When Ti3Ru4Al in R-3m is calculated with r2SCAN meta-GGA, the E_form is -0.9 eV per atom. We ran SCAN on LaNi in R-3m (remark: doubtful: it includes the strain energy of another functional's geometry) and found that its E_form is -0.3 eV per atom. As measured, LaNi (Cmcm) has a formation enthalpy of -49.6 kJ/mol (298 K, high temperature calorimetry). When Mg2GeSiAs4 in I-4 is calculated with DFT-LDA (remark: doubtful: it includes the strain energy of another functional's geometry), the E_form is -0.3 eV per atom. When Cs2SrMnI5Br in I4mm is calculated with DFT-LDA (remark: doubtful: it includes the strain energy of another functional's geometry), the E_form is -1.5 eV per atom. We ran OFR2 on dititanium nitride in Cmcm (remark: doubtful: it includes the strain energy of another functional's geometry) and found that its E_form is -1.5 eV per atom. In experiments on Ti2N (P42/mnm), the formation enthalpy is -397.4 kJ/mol (handbook value quoted as experimental). When Rb2NaTlI4 in P2/m is calculated with r2SCAN+rVV10+SOC, the E_form is -1.6 eV per atom. When ScGe2SbSe5 in P3m1 is calculated with rVV10, the E_form is -0.6 eV per atom. We ran r2SCAN meta-GGA on CuHg2AlS4 in I-4 and found that its E_form is -0.6 eV per atom. When YSc4InN6 in P-3m1 is calculated with SCAN (remark: doubtful: it includes the strain energy of another functional's geometry), the E_form is -1.8 eV per atom. When Lu2PdZnO6 in R-3 is calculated with HSE06 hybrid DFT, the E_form is -2.2 eV per atom. When Na2ZnSnSeTe3 in Cm is calculated with r2SCAN meta-GGA, the E_form is -0.7 eV per atom. When In3AlN2As2 in C2 is calculated with SevenNet-0 (machine-learned potential), the E_form is -0.1 eV per atom.